DFT results

crystal; symmetry; method; result; lab value
orthorhombic Cs2Ni3Se4; Fmmm; r2SCAN+rVV10; "pressure coefficient of the band gap dE_g/dP 2.2 meV/GPa; calculated dE_g/d ln V -0.05 eV; calculated dE_g^dir/d ln V 0.11 eV; bulk modulus 23.6 GPa"; -
Na2CuP2O7; C2/c; r2SCAN meta-GGA; "pressure coefficient of the band gap dE_g/dP 6.8 meV/GPa; calculated dE_g/d ln V -0.32 eV; calculated dE_g^dir/d ln V -0.29 eV; d ln μ/d ln V of the magnetic moment μ -0.01; bulk modulus 46.7 GPa"; -
monoclinic CuC4N2H4Cl2; C2/m; r2SCAN+rVV10; "pressure coefficient of the band gap dE_g/dP -31.5 meV/GPa; calculated dE_g/d ln V 0.70 eV; calculated dE_g^dir/d ln V 0.55 eV; d ln μ/d ln V of the magnetic moment μ 0.13; bulk modulus 22.2 GPa"; -
tetragonal Rb3MnF7; P4/mbm; r2SCAN+U; "pressure coefficient of the band gap dE_g/dP 5.0 meV/GPa; calculated dE_g/d ln V -0.15 eV; calculated dE_g^dir/d ln V -0.26 eV; d ln μ/d ln V of the magnetic moment μ 0.04; bulk modulus 30.1 GPa"; -
monoclinic BaBi2Mo4O16; C2/c; r2SCAN meta-GGA; "pressure coefficient of the band gap dE_g/dP -91.6 meV/GPa; calculated dE_g/d ln V 3.98 eV; calculated dE_g^dir/d ln V 4.02 eV; bulk modulus 43.4 GPa"; -
MgVP2O7; P-1; r2SCAN+U; "pressure coefficient of the band gap dE_g/dP 12.8 meV/GPa; calculated dE_g/d ln V -1.02 eV; calculated dE_g^dir/d ln V -1.88 eV; d ln μ/d ln V of the magnetic moment μ 0.01; bulk modulus 79.6 GPa"; -
tetragonal RbInTe2; I4/mcm; r2SCAN+rVV10; "pressure coefficient of the band gap dE_g/dP -44.4 meV/GPa; calculated dE_g/d ln V 0.90 eV; calculated dE_g^dir/d ln V 0.25 eV; bulk modulus 20.2 GPa"; -
rhombohedral Ba3SrY2Sb2O12; R3; r2SCAN meta-GGA; "pressure coefficient of the band gap dE_g/dP 75.2 meV/GPa; calculated dE_g/d ln V -10.7 eV; bulk modulus 143 GPa"; -
cubic BAs; -; r2SCAN meta-GGA; "pressure coefficient of the band gap dE_g/dP -7.1 meV/GPa; calculated dE_g/d ln V 1.00 eV; calculated dE_g^dir/d ln V -1.13 eV; bulk modulus 141 GPa"; bulk modulus = 148 GPa (zinc blende)
LiTiSi2O6 pyroxene; -; r2SCAN+U; "pressure coefficient of the band gap dE_g/dP -20.4 meV/GPa; calculated dE_g/d ln V 2.44 eV; calculated dE_g^dir/d ln V 2.57 eV; d ln μ/d ln V of the magnetic moment μ 0.09; bulk modulus 120 GPa"; -
ZrTiNi2Sn2; Pm; r2SCAN meta-GGA; "pressure coefficient of the band gap dE_g/dP 4.3 meV/GPa; calculated dE_g/d ln V -0.57 eV; calculated dE_g^dir/d ln V -0.57 eV; bulk modulus 134 GPa"; -
nabimusaite (KCa12Si4O18(SO4)2F); -; r2SCAN meta-GGA; "pressure coefficient of the band gap dE_g/dP 38.4 meV/GPa; calculated dE_g/d ln V -3.49 eV; calculated dE_g^dir/d ln V -3.43 eV; bulk modulus 91.1 GPa"; -